Computed values

At the GGA-PBEsol level, VGaS4 [Cmmm] (at 2.5 GPa) (remark: doubtful) shows a shortest bond length from Ga to its first coordination sphere of 2.332 Å.
According to rev-vdW-DF2, ReVSe4 [P-6m2] (at 3 GPa) has a magnetization M of 0.00 μ_B/atom.
At the LDA level, wurtzite InSb (-0.5% biaxial strain in the (0001) plane) shows a ΔE vs. the undeformed cell of 0.520 meV/atom and a direction-averaged in-plane stress σip (positive for tension) of -0.500 GPa.
At the GGA-PBEsol level, PdPt3Si4 [Amm2] (+2% uniaxial strain along [010]) shows a longest center-to-vertex distance in the Pd coordination polyhedron of 2.552 Å and an average lateral strain of -0.754 %.
According to GFN1-xTB (tight binding), hexagonal close-packed Pd has a minimum optical phonon frequency ω_min at the Γ point (imaginary modes negative) of 59.41 cm⁻¹.
At the GGA-PBEsol level, Zn2MgO3 [Imm2] (+1.6% biaxial strain in the (001) plane, other dimensions held) shows an average nearest-neighbour interatomic distance of 1.989 Å, a shortest bond length from Mg to its first coordination sphere of 1.984 Å and a longest center-to-vertex distance in the Mg coordination polyhedron of 1.994 Å.
According to PET-OMAD-S (machine-learned potential), Co4HfZrSi4 [C2/m] (+1% biaxial strain in the (100) plane) has a ΔE vs. the undeformed cell of 2.692 meV/atom and a direction-averaged in-plane stress σip (positive for tension) of 3.216 GPa.
According to GGA-PBEsol, NiPd [R-3m] (-2% biaxial strain in the (0001) plane) has a cell parameter a of 2.603 Å, a lattice parameter c of 12.71 Å, a mass density of 11.03 g/cm3, an average nearest-neighbour interatomic distance of 2.597 Å, a shortest bond length from Pd to its first coordination sphere of 2.597 Å and a longest center-to-vertex distance in the Pd coordination polyhedron of 2.603 Å.
At the LDA level, NbMoSr2O6 [P4/mmm] shows a mass density of 6.179 g/cm3, an average nearest-neighbour interatomic distance of 2.126 Å, a cell parameter a of 3.951 Å, a lattice parameter c of 7.919 Å and an average distance from the Nb site to its 6 nearest neighbors of 1.971 Å.
At the GGA-PBEsol level, a two-dimensional structure of WTe2 (+3% biaxial strain in its plane) shows an ionization energy of 4.89 eV.
At the r²SCAN level, Nb5Hf3C2N6 [Amm2] shows an average volume per atom of 11.2 Å³/atom.
According to GGA-PBE, ordered LiIn0.5Al0.5Se2 [I-4] has an average volume per atom of 25.5 Å³/atom.
At the revPBE level, TiYGe [P4/nmm] shows a density of states N(E) averaged over approximately EF ± 0.2 eV of 1.042 states/eV per atom.
At the LDA level, Sr2ZrNbO6 [P4/mmm] (at 4 GPa) shows an average volume per atom of 13.0 Å³/atom.
According to LDA, AlGa2YN4 [Pm] (-0.8% biaxial strain in the (001) plane) has a calculated bandgap of 1.35 eV.
According to RPBE, a two-dimensional structure of ordered W0.5Mo0.5Se1.5Te0.5 (+0.75% uniaxial strain in its plane, at right angles to a shortest lattice vector) has a directionally averaged hole effective mass (harmonic mean) of 0.557 mₑ.
At the GGA-PBE level, ordered Mg0.5Hg0.5Se [P6_3mc] shows a mass density of 5.513 g/cm3, an average nearest-neighbour interatomic distance of 2.634 Å, a cell parameter a of 4.346 Å, a lattice parameter c of 14.10 Å and an average distance from the Hg site to its 4 nearest neighbors of 2.697 Å.
At the mBJ level, Be2RbBO3F2 [R32] shows a calculated minimum direct band gap of 9.789 eV. In the lab, it shows an optical gap of 8.18 eV (UV absorption edge).
According to vdW-DF-cx, Mo3TiCN3 [P3m1] (+1.6% biaxial strain in the (0001) plane, other dimensions held) has a density of states N(E) averaged over approximately EF ± 0.2 eV of 0.334 states/eV per atom, a ΔE vs. the undeformed cell of 12.63 meV/atom and a direction-averaged in-plane stress σip (positive for tension) of 12.05 GPa.
At the GGA-PBE level, a two-dimensional structure of SnBr2 shows a calculated bandgap of 2.18 eV.
At the GFN1-xTB (tight binding) level, ordered Sn0.125Ge0.875 [P3m1] (+1.5% biaxial strain in the (0001) plane) shows a ΔE vs. the undeformed cell of 3.781 meV/atom and a direction-averaged in-plane stress σip (positive for tension) of 1.625 GPa.
According to GGA-PBE, B1 TaC has an average volume per atom of 11.2 Å³/atom. As measured, it has a volume of 11.04 Å³/atom (diffraction).
According to GGA-PBEsol, Mg5ZnO6 [P-3m1] has a calculated minimum direct band gap of 3.436 eV.
According to PET-OMat-S (machine-learned potential), Mo3TaCN [Cm] (+0.75% biaxial strain in the (001) plane) has an average volume per atom of 12.7 Å³/atom.